HSE12 run on cubic Ga3HfCo4 [Im-3m] (remark: doubtful) finished: excess enthalpy over a mechanical mixture of Pm-3m CoGa and Pm-3m CoHf = -139.3 meV/atom
PET-MAD-S 1.6 (machine-learned potential) run on Fr2LuInI6 [Fm-3m] finished: mean atomic volume = 49.6 Å³ per atom
hybrid DFT (HSE06) run on cubic aluminum nitride [F-43m], +1.12% shear strain between [110] and [001] finished: calculated energy band gap = 4.58 eV [experiment: unstrained AlN (zinc blende, F-43m): band gap 5.34 eV (indirect)]
DFT (PBEsol) run on orthorhombic ordered Mg0.5Cd0.5S0.25Te0.75 [Pmm2] finished: mean atomic volume = 30.9 Å³ per atom
DFT (PBEsol) run on tetragonal In2AuAg5 [I4/mmm] finished: E_form = -0.08 eV/atom
DFT (r2SCAN) run on tetragonal MgNaBN2 [I-4m2], -2.25% uniaxial strain along [001], other dimensions held finished: εs = 5.5
DFT (r2SCAN) run on scheelite-type lead tungstate [I4_1/a] finished: mean atomic volume = 15.1 Å³ per atom [experiment: volume 14.87 Å³/atom (1 K, diffraction)]
DFT (PBEsol) run on B4N3As [P3m1] finished: mean atomic volume = 7.4 Å³ per atom
MS1 run on tetragonal In2Rh [P4/mmm] finished: mean atomic volume = 21.0 Å³ per atom
hybrid DFT (HSE06) run on MgRh5 [R32], -1.2% biaxial strain in the (0001) plane finished: calculated energy band gap = 0.00 eV
evGW@r2SCAN run on beta-barium hexafluorozirconate, +1.5% biaxial strain in the (001) plane finished: calculated smallest valence-to-conduction band gap at the same k-point = 12.06 eV
DFT (r2SCAN) run on hexagonal Os2B3 [P6_3/mmc] finished: ρ = 14.27 g/cm³, average distance from each atom to its closest neighbor = 2.071 Å, lattice constant a = 2.934 Å, unit-cell parameter c = 12.88 Å, average nearest-neighbor distance at the 7-coordinate Os site = 2.204 Å [experiment: density 14.48 g/cm³ (hexagonal, theoretical density from lattice), a = 2.909, c = 12.945 Å]
DFT (r2SCAN) run on trigonal CuLaMgP2 [P3m1] finished: mean atomic volume = 20.6 Å³ per atom
PET-MAD-S 1.6 (machine-learned potential) run on tetragonal In2AgLiS4 [I-4] finished: lowest zone-center optical phonon frequency (negative if imaginary) = 48.24 cm⁻¹
MACE-MPA-0 (machine-learned potential) run on hexagonal Sc2PBi [P6_3/mmc] finished: lowest zone-center optical phonon frequency (negative if imaginary) = 55.07 cm⁻¹
optB88-vdW run on orthorhombic Co5Si [Cmmm] finished: electronic DOS in a window of about ±0.2 eV centered on the Fermi energy = 1.284 states/eV per atom, spin polarization ratio near the Fermi energy = -29.37 %, maximum local spin moment = 1.203 μB